DFT results

We ran HSE06 on V2Ta4C3S3 [C2/c] and found that its calculated band gap is 0.00 eV. When C3H7Br2NO2Pb [P21/c] is calculated with HSE06, the calculated band gap is 3.22 eV. We ran HSE06 on CsKSnO3 [C2/c] and found that its calculated band gap is 3.81 eV. When MgSe2O7 [P-1] is calculated with HSE06, the calculated band gap is 5.28 eV. When wurtzite CuH is calculated with HSE06, the calculated band gap is 1.49 eV. When SnTl2S2 [P21/c] is calculated with r²SCAN+rVV10, the calculated band gap is 0.54 eV. We ran r²SCAN+U on Na2Ba6Mn2Ru2O17 [P63/mmc] and found that its calculated band gap is 1.54 eV. We ran HSE06 on CaLa2RuO6 [P21/c] and found that its calculated band gap is 1.96 eV. When La4COS2 [P2/m] is calculated with HSE06, the calculated band gap is 0.00 eV. Experiment gives NbNaO3 (Pbcm) a band gap of 3.78 eV (295 K, spectroscopic ellipsometry). We ran HSE06 on T1-phase NbNaO3 and found that its calculated band gap is 3.14 eV. We ran r2SCAN on Ga2BeS4 [I-42m] and found that its calculated band gap is 2.79 eV. We ran HSE06 on C4H5N3 [C2/c] and found that its calculated band gap is 3.69 eV. We ran HSE06 on AlGa2InSe6 [C2/c] and found that its calculated band gap is 1.13 eV. We ran r²SCAN+U+rVV10 on Mg2CoI6 [P-31m] and found that its calculated band gap is 2.23 eV. We ran HSE06 on Bi2Pt7PdAs2 [I4/mmm] and found that its calculated band gap is 0.00 eV. We ran r2SCAN on SnSc3 [I4/mmm] and found that its calculated band gap is 0.00 eV. We ran HSE06 on HgPbLi2F8 [C2/m] and found that its calculated band gap is 3.60 eV. When LaH3S3O12 [P63] is calculated with HSE06, the calculated band gap is 7.66 eV. We ran HSE06 on AlRhNpO6 [P42nm] and found that its calculated band gap is 2.31 eV. When K4CaPu3O12 [Im-3m] is calculated with HSE06, the calculated band gap is 2.10 eV. We ran HSE06 on ZnRb2O2 [Ibam] and found that its calculated band gap is 3.57 eV. We ran HSE06 on AgTeS2 [Pmn21] and found that its calculated band gap is 0.00 eV. We ran HSE06 on Zn3Au9Y [C2/m] and found that its calculated band gap is 0.00 eV. When NiBiAtO6 [P-31c] is calculated with HSE06, the calculated band gap is 1.19 eV. We ran r2SCAN on Ga3Ir2RhMg3 [P-62m] and found that its calculated band gap is 0.00 eV. We ran r²SCAN+rVV10 on NbHgTlBr6 [P-31c] and found that its calculated band gap is 0.36 eV. When Y5GaS9 [P-1] is calculated with HSE06, the calculated band gap is 2.82 eV. We ran HSE06 on Bi3YBa4O12 [Im-3m] and found that its calculated band gap is 0.00 eV. We ran HSE06 on PbK2GeO4 [Pmn21] and found that its calculated band gap is 4.41 eV. We ran HSE06 on Cr6MgP4 [P-6m2] and found that its calculated band gap is 0.00 eV. When Fe2Cu2Sr3O5Se2 [I4/mmm] is calculated with HSE06, the calculated band gap is 1.97 eV. When CeNaKSe3 [P21/m] is calculated with HSE06, the calculated band gap is 1.72 eV.